Computed values

rhombohedral GeTiO3 [R-3], 2D sheet, 1L nanosheet | rSCAN | calculated min. direct gap 2.365 eV
β-InSe, 2D sheet, N = 2 layers | PBE+D3 | calculated min. direct gap 1.235 eV [expt.: InSe (P63/mmc): band gap = 1.34 eV (as the energy of the lowest free exciton, at 17 K, by optical absorption, on a single crystal)]
InTe [P63/mmc], sheet, 1 layer | PBE+D3(BJ) | calculated min. direct gap 1.668 eV [expt.: InTe (P63/mmc): band gap = 1.8 eV (film, 2 layers, scanning tunnelling spectroscopy)]
tetragonal ZrOS [P4/nmm] | HSE06@PBE | calculated min. direct gap 1.902 eV